DFT results

* cubic Rb2NbCl6 (space group Fm-3m, cubic), on the lattice of Rb2NbBr6: PET-MAD-S 1.6 (machine-learned potential) polycrystalline longitudinal elastic wave velocity v_l 1.860 km s⁻¹, isotropic aggregate V_S 1.177 km s⁻¹, Debye characteristic temperature from elastic data 120.2 K
* orthorhombic NbCo6Ti5 (space group Cmmm, orthorhombic): PBEsol polycrystalline longitudinal elastic wave velocity v_l 5.764 km s⁻¹, isotropic aggregate V_S 2.515 km s⁻¹, Debye characteristic temperature from elastic data 360.2 K
* cubic ordered YAs0.75P0.25 (space group Pm-3m, cubic): PET-OMat-S (machine-learned potential) polycrystalline longitudinal elastic wave velocity v_l 5.227 km s⁻¹, isotropic aggregate V_S 3.105 km s⁻¹, Debye characteristic temperature from elastic data 353.6 K
* monoclinic Cr2TaHfC4 (space group P2/m, monoclinic): PBEsol (remark: not the ground state) polycrystalline longitudinal elastic wave velocity v_l 6.793 km s⁻¹, isotropic aggregate V_S 4.002 km s⁻¹, Debye characteristic temperature from elastic data 613.5 K
* hexagonal U2Mn (space group P6/mmm, hexagonal): r2SCAN (remark: doubtful) polycrystalline longitudinal elastic wave velocity v_l 4.214 km s⁻¹, isotropic aggregate V_S 2.803 km s⁻¹, Debye characteristic temperature from elastic data 352.9 K
* Ir2AlGa (space group Fm-3m): PBEsol polycrystalline longitudinal elastic wave velocity v_l 4.827 km s⁻¹, isotropic aggregate V_S 2.154 km s⁻¹, Debye characteristic temperature from elastic data 302.9 K
* cubic Li2PdAl (space group F-43m, cubic): PET-OMat-S (machine-learned potential) polycrystalline longitudinal elastic wave velocity v_l 4.931 km s⁻¹, isotropic aggregate V_S 2.589 km s⁻¹, Debye characteristic temperature from elastic data 356.3 K
* rhombohedral Fe2Co2Sn (space group R-3m, rhombohedral): r2SCAN polycrystalline longitudinal elastic wave velocity v_l 5.371 km s⁻¹, isotropic aggregate V_S 2.911 km s⁻¹, Debye characteristic temperature from elastic data 410.4 K
* monoclinic Ru2Pt2PdMn2Ni (space group C2/m, monoclinic): r2SCAN (remark: doubtful) polycrystalline longitudinal elastic wave velocity v_l 5.135 km s⁻¹, isotropic aggregate V_S 2.842 km s⁻¹, Debye characteristic temperature from elastic data 392.7 K
* orthorhombic MnFe2Pb3 (space group Cmmm, orthorhombic): HSE06 polycrystalline longitudinal elastic wave velocity v_l 3.130 km s⁻¹, isotropic aggregate V_S 1.745 km s⁻¹, Debye characteristic temperature from elastic data 205.4 K
* Mn6FeInO2 (space group Fm-3m): PET-OMat-S (machine-learned potential) polycrystalline longitudinal elastic wave velocity v_l 4.444 km s⁻¹, isotropic aggregate V_S 2.210 km s⁻¹, Debye characteristic temperature from elastic data 289.5 K
* monoclinic Co2CuAl4 (space group C2/m, monoclinic): r2SCAN polycrystalline longitudinal elastic wave velocity v_l 6.011 km s⁻¹, isotropic aggregate V_S 3.267 km s⁻¹, Debye characteristic temperature from elastic data 455.9 K
* cubic Pu4BiAs3 (space group Pm-3m, cubic): PET-OMat-S (machine-learned potential) polycrystalline longitudinal elastic wave velocity v_l 3.275 km s⁻¹, isotropic aggregate V_S 1.873 km s⁻¹, Debye characteristic temperature from elastic data 206.1 K
* cubic Co2MgSi (space group Fm-3m, cubic): PET-OMat-S (machine-learned potential) polycrystalline longitudinal elastic wave velocity v_l 6.692 km s⁻¹, isotropic aggregate V_S 3.676 km s⁻¹, Debye characteristic temperature from elastic data 539.0 K
* orthorhombic HfCo5 (space group Cmmm, orthorhombic): PBEsol polycrystalline longitudinal elastic wave velocity v_l 5.501 km s⁻¹, isotropic aggregate V_S 2.930 km s⁻¹, Debye characteristic temperature from elastic data 428.9 K
* TaMo2 (space group Fd-3m), on the lattice of TaCr2: PET-OMat-S (machine-learned potential) polycrystalline longitudinal elastic wave velocity v_l 6.377 km s⁻¹, isotropic aggregate V_S 2.310 km s⁻¹, Debye characteristic temperature from elastic data 325.2 K
* orthorhombic Fe4Ni3Mn (space group Pmmm, orthorhombic): PBEsol (remark: doubtful) polycrystalline longitudinal elastic wave velocity v_l 6.346 km s⁻¹, isotropic aggregate V_S 3.623 km s⁻¹, Debye characteristic temperature from elastic data 543.5 K
* cubic TiTaMoIr (space group F-43m, cubic): PET-OMat-S (machine-learned potential) polycrystalline longitudinal elastic wave velocity v_l 5.219 km s⁻¹, isotropic aggregate V_S 2.813 km s⁻¹, Debye characteristic temperature from elastic data 371.9 K
* cubic LiVIrAl (space group F-43m, cubic): PET-OMat-S+D3(BJ) (machine-learned potential) polycrystalline longitudinal elastic wave velocity v_l 5.811 km s⁻¹, isotropic aggregate V_S 3.238 km s⁻¹, Debye characteristic temperature from elastic data 458.1 K
* SrMg2La (space group Fm-3m): PET-OMat-S (machine-learned potential) polycrystalline longitudinal elastic wave velocity v_l 3.659 km s⁻¹, isotropic aggregate V_S 2.091 km s⁻¹, Debye characteristic temperature from elastic data 214.2 K
* β-W: MACE-MPA-0 (machine-learned potential) polycrystalline longitudinal elastic wave velocity v_l 4.607 km s⁻¹, isotropic aggregate V_S 2.082 km s⁻¹, Debye characteristic temperature from elastic data 276.4 K; vs measured: W (Im-3m): Debye temperature = 315 K (average value); W (Pm-3n): longitudinal speed of sound = 4.907 km/s (film, picosecond ultrasonics); W (bcc, Im-3m): transverse speed of sound = 2840 m/s
* cubic ordered KCd0.5Zn0.5F3 (space group Fm-3m, cubic), on the lattice of Rb2CdZnF6: PET-MAD-S 1.6 (machine-learned potential) polycrystalline longitudinal elastic wave velocity v_l 4.942 km s⁻¹, isotropic aggregate V_S 2.548 km s⁻¹, Debye characteristic temperature from elastic data 341.6 K
* La2AgSi (space group Fm-3m): PET-OMAD-S (machine-learned potential) polycrystalline longitudinal elastic wave velocity v_l 3.386 km s⁻¹, isotropic aggregate V_S 1.277 km s⁻¹, Debye characteristic temperature from elastic data 147.1 K
* gamma-CuI: PET-MAD-S 1.6 (machine-learned potential) polycrystalline longitudinal elastic wave velocity v_l 3.397 km s⁻¹, isotropic aggregate V_S 1.648 km s⁻¹, Debye characteristic temperature from elastic data 183.4 K; vs measured: longitudinal speed of sound = 2.797 km/s (zincblende, single crystal, 300 K, Hill average of single-crystal constants, ultrasonic pulse), Debye temperature = 180 K
* FeCo4Pt (space group F-43m), on the lattice of NbCo4Pt: MACE-MPA-0 (machine-learned potential) polycrystalline longitudinal elastic wave velocity v_l 5.312 km s⁻¹, isotropic aggregate V_S 2.867 km s⁻¹, Debye characteristic temperature from elastic data 409.7 K
* cubic WCu7 (space group Fm-3m, cubic): PET-OMat-S (machine-learned potential) polycrystalline longitudinal elastic wave velocity v_l 4.508 km s⁻¹, isotropic aggregate V_S 1.990 km s⁻¹, Debye characteristic temperature from elastic data 287.1 K
* cubic Y2Ni2O7 (space group Fd-3m, cubic): PET-OMAD-S (machine-learned potential) polycrystalline longitudinal elastic wave velocity v_l 7.620 km s⁻¹, isotropic aggregate V_S 4.181 km s⁻¹, Debye characteristic temperature from elastic data 631.6 K
* orthorhombic MnFePtCo (space group Imm2, orthorhombic): PBEsol polycrystalline longitudinal elastic wave velocity v_l 5.204 km s⁻¹, isotropic aggregate V_S 3.049 km s⁻¹, Debye characteristic temperature from elastic data 441.4 K
* cubic Li2Ti3VO8 (space group P4_332, cubic): PET-OMat-S (machine-learned potential) (remark: not the ground state) polycrystalline longitudinal elastic wave velocity v_l 7.374 km s⁻¹, isotropic aggregate V_S 4.093 km s⁻¹, Debye characteristic temperature from elastic data 612.9 K
* cubic BaB6 (space group Pm-3m, cubic): PET-MAD-S 1.6 (machine-learned potential) polycrystalline longitudinal elastic wave velocity v_l 8.271 km s⁻¹, isotropic aggregate V_S 5.112 km s⁻¹, Debye characteristic temperature from elastic data 752.0 K; vs measured: Debye temperature = 824 K
* AlB2-type CrB2 (space group P6/mmm, hexagonal): r2SCAN polycrystalline longitudinal elastic wave velocity v_l 9.933 km s⁻¹, isotropic aggregate V_S 6.160 km s⁻¹, Debye characteristic temperature from elastic data 1016 K; vs measured: Debye temperature = 570 K (calorimetric, low temperature, acoustic modes only convention, low-temperature heat capacity)
* cubic V6GaRh (space group Pm-3, cubic): MACE-MPA-0 (machine-learned potential) polycrystalline longitudinal elastic wave velocity v_l 5.817 km s⁻¹, isotropic aggregate V_S 2.997 km s⁻¹, Debye characteristic temperature from elastic data 419.1 K